DFT results

| crystal | symmetry | theory | result | experimental value |
|---|---|---|---|---|
| WOBr4 | I4 | an optimally tuned hybrid with spin-orbit coupling | computed band gap 2.00 eV | - |
| Ba2CuO2Cl2 | No. 139 | r2SCAN | atomic volume 20.0 A^3/atom | - |
| IrAu3Zn4 | No. 229 | r2SCAN | net magnetic moment μ 0.00 Bohr magnetons per atom | - |
| InBr (indium(I) bromide) | No. 221 | HSEsol | atomic volume 29.6 A^3/atom | InBr (Cmcm): volume = 32.67 Å³/atom (diffraction) |
| KCr3O6 | C2/m | r2SCAN+U | atomic volume 11.8 A^3/atom | - |
| Ba2FeTcO6 | No. 123 | r2SCAN+U | largest atomic magnetic moment 3.94 Bohr magnetons; saturation magnetization 0.00 T; spin polarization ratio at the Fermi energy (absolute value) 0.0 %; lowest energy among non-FM spin configurations, referenced to FM -94.5 meV per magnetic atom | - |
| Ni2CoSiS4 | No. 5 | r2SCAN | net magnetic moment μ 0.00 Bohr magnetons per atom | - |
| Fe2ScF9 | No. 164 | r2SCAN+U | largest atomic magnetic moment 4.10 Bohr magnetons; saturation magnetization 0.00 T; lowest energy among non-FM spin configurations, referenced to FM -85 meV per magnetic atom | - |
| CrAsO4 (chromium arsenate) | No. 113 | r2SCAN+U | bulk modulus K 229 GPa | - |
| Mn2Pt | No. 62 | r2SCAN | net magnetic moment μ 0.06 Bohr magnetons per atom | - |
| (H3O)IO3 | No. 161 | r2SCAN+D4 | formation enthalpy -0.71 eV per atom | - |
| Hf3TeSe5 | Cm | HSE06 | computed band gap 0.81 eV | - |
| ZnGaHfN3 | No. 160 | r2SCAN | net magnetic moment μ 0.00 Bohr magnetons per atom | - |
| LiCaAs | No. 62 | r2SCAN+rVV10 | formation enthalpy -1.24 eV per atom | - |
| CsGeBr3 (cesium germanium bromide) | No. 40 | r2SCAN+rVV10 | net magnetic moment μ 0.00 Bohr magnetons per atom | - |
| Li3NiH6 | No. 225 | r2SCAN | ρ 1.91 g cm⁻³; energy relative to the most stable decomposition products 81 meV/atom; E_coh 2.59 eV per atom; total density of states (TDOS) at EF 0.10 per eV per atom | - |